Computed values

At the HSE level, CuLiMgGeSTe3 (space group P1, no. 1) shows a calculated band gap of 1.44 eV. According to PET-OMat-S (machine-learned potential), YHfN2 (space group R-3m) has an elastic constant C44 of 156.9 GPa, a Poisson's ratio (Hill average) of 0.210, a longitudinal speed of sound in a polycrystal of 6.454 km/s, a transverse speed of sound in a polycrystal of 3.908 km/s and an elastic Debye temperature of 547.8 K. At the GGA-PBEsol level, In3Ni2Co (space group P4/mmm, no. 123) shows a formation energy of -0.06 eV/atom. At the r²SCAN level, Zn3Zr2Hf (space group I4/mmm, no. 139) shows a lattice constant a of 4.676 Å, a lattice constant c of 19.87 Å, a density of 8.516 g/cm³ and a mean distance to the nearest neighbour of 2.851 Å. At the HSE level, SrSiO3 (space group Pm-3m) (-1% biaxial strain in the (001) plane) shows a calculated smallest direct gap of 5.606 eV, an energy relative to the unstrained cell of 2.477 meV/atom and a mean in-plane stress, positive in tension of -3.844 GPa. According to r²SCAN, Zn2CoFeHf8 (space group I4/mmm, no. 139) has a volume of 18.6 Å³/atom. At the mBJ level, HfSiO4 (space group Cmmm) (+1.2% biaxial strain in the (010) plane) shows a calculated band gap of 3.54 eV. In the lab, unstrained HfSiO4 (amorphous) shows a band gap of 6.0 eV. At the LAK level, SnHg2S2Te (space group I4/mmm, no. 139) (under 4.5 GPa) shows a density of states within about 0.2 eV of the Fermi level of 0.262 states/eV per atom. At the HSEsol level, Al4ScYN6 (space group Pm, no. 6) (uniaxial [001] strain of +1.2%) shows a calculated band gap of 2.40 eV. According to GGA-PBEsol, In2AgNi2 (space group P3m1, no. 156) has a volume of 16.6 Å³/atom. At the rMS-RPBEl level, HgPb3Te4 (space group P4/mmm, no. 123) (under 2 GPa) shows a volume of 31.6 Å³/atom. According to GGA-PBEsol, HfTi3Ge4 (space group Pmmm) has a formation energy of -0.53 eV/atom. According to GGA-PBEsol, Ga2Na2SeTe3 (space group Fmm2, no. 42) has a longest distance from Ga to its first shell of neighbours of 2.651 Å. According to GGA-PBEsol, Zn5Be2S4Se3 (space group R3m, no. 160) has a calculated band gap of 1.92 eV. At the MS-B86bl level, CrV2Te6 (space group C2/m, no. 12) shows a magnetic moment of 0.57 μB/atom. According to evGW0@r2SCAN, CsYHgSe3 (space group Cmcm) (-0.75% uniaxial strain along [010]) has a calculated band gap of 2.74 eV. Experimentally, unstrained CsYHgSe3 (Cmcm) has a band gap of 2.54 eV (single crystal, (001) face, single-crystal optical absorption).